[DFT (PBE)] Cu₆In₃Al₂GaO₁₂ [P-31m]: ΔE_f = -1.40 eV per atom
[WC] TiAl₄ (001) surface [Immm], 21.1 Å thick film: electronic density of states near the Fermi level (within about 0.2 eV) = 0.764 states/eV per atom
[HSEsol] YScN₂ (010) surface [C2/m], 8.3 Å thick film: theoretical E_g = 1.16 eV
[SevenNet-0 (machine-learned potential)] Tl2TiF6 [P-3m1]: V/N = 17.5 Å³ per atom
[r2SCAN meta-GGA] MgHgSe₂ [R3m], phosphorus-for-selenium substitution (P_Se) (next to 1 Hg and 3 Mg), 1 in every 14 substituted: lattice parameter a = 4.268 Å, c lattice constant = 20.99 Å, mean dopant–neighbour distance over the 4 closest atoms = 2.463 Å, ΔV/V (per-atom volumes) = -0.922 %
[HSE06 hybrid DFT] WMo₂S₆ [Cm]: theoretical smallest direct gap = 1.474 eV
[PBE+D3(BJ)] TiSnSSe3 [Cm]: V/N = 22.9 Å³ per atom
[DFT (PBEsol)] vacancy-ordered double perovskite Cs₂PtBr₆ (110) surface, 7.5 Å thick film: ⟨d_NN⟩ = 2.724 Å, extent of the slab's atomic coordinates along the surface normal = 7.056 Å, minimum atomic pair distance r_min = 2.463 Å
[DFT (PBEsol)] KMnFeAs₂ (110) surface [Cmme], 7.3 Å thick film: surface energy γ = 1.04 J m⁻²
[SevenNet-0 (machine-learned potential)] In₂GaAlO₆ [R3], neutral vacant oxygen site (Va_O) (next to 1 Al and 1 Ga), 40-atom cell, μ_i = μ_i(pure element): defect formation energy = 4.62 eV
[DFT (PBE)] rutile (TiO₂), (001) surface plane, 5.9 Å thick film: ⟨d_NN⟩ = 1.795 Å, extent of the slab's atomic coordinates along the surface normal = 4.729 Å, minimum atomic pair distance r_min = 1.775 Å
[DFT (PBE)] YSc₄N₅ (100) surface [C2/m], 9.4 Å thick film: ⟨d_NN⟩ = 2.103 Å, extent of the slab's atomic coordinates along the surface normal = 7.891 Å, minimum atomic pair distance r_min = 2.019 Å
[DFT (PBE)] MnRuAs [P-62m]: net magnetization = 1.33 μB per atom [expt.: saturation moment per atom = 1.32 μB (powder, saturation magnetization)]
[PET-MAD-S 1.6+D3(BJ) (machine-learned potential)] LiBiI₄ [Imma]: ΔE_f = -1.06 eV per atom
[DFT (PBE)] Ba2ZrMnO6 [P4/mmm] (remark: not the ground state): volumetric mass density = 6.327 g cm⁻³, ⟨d_NN⟩ = 2.159 Å, lattice parameter a = 5.712 Å, c lattice constant = 4.157 Å, mean interatomic distance between barium and its 12 nearest neighbouring atoms = 2.885 Å
[r2SCAN meta-GGA] Rb2Au2ICl5 [P1]: V/N = 31.5 Å³ per atom
[r2SCAN meta-GGA] SiSn (010) surface [Cm], H-terminated 4.2 Å slab: EA = 3.05 eV
[PBEsol+D3(BJ)] Al₃PAs₂ (100) surface [I-4m2], 4.0 Å thick film (remark: doubtful: it includes the strain energy of another functional's geometry): surface energy γ = 0.99 J m⁻²
[r2SCAN+D3(BJ)] W₂Se₃S [Cm], freestanding sheet, 1L: EA = 3.59 eV
[SevenNet-0 (machine-learned potential)] ZnCd₃O₄ [P-43m]: Debye characteristic temperature from elastic data = 261.9 K
[rev-vdW-DF2] PbTiSe₃ [R3m], niobium-for-titanium substitution (Nb_Ti), x_Nb = 25%: lattice parameter a = 3.724 Å, c lattice constant = 31.17 Å, mean dopant–neighbour distance over the 6 closest atoms = 2.639 Å, ΔV/V (per-atom volumes) = 0.260 %
[DFT-LDA] CdZn₅O₆ [P3m1], phosphorus-for-oxygen substitution (P_O) (site 4 of 6), 1 in every 18 substituted: total spin magnetic moment of the cell = 1 Bohr magnetons, maximum spin magnetic moment on a single atom = 0.541 Bohr magnetons
[DFT (PBEsol)] PbSi4Ge5 [I-4], neutral O interstitial, 30-atom cell: largest displacement of a host atom = 0.472 Å
[DFT (PBEsol)] LaCeCl₆ [P-6], neutral lanthanum interstitial (Laᵢ), calculated in a cell of 24 atoms (remark: doubtful: the moment doesn't fit the electron count, so bands are partly filled on this k-mesh): total spin magnetic moment of the cell = 4.967 Bohr magnetons, maximum spin magnetic moment on a single atom = 1.307 Bohr magnetons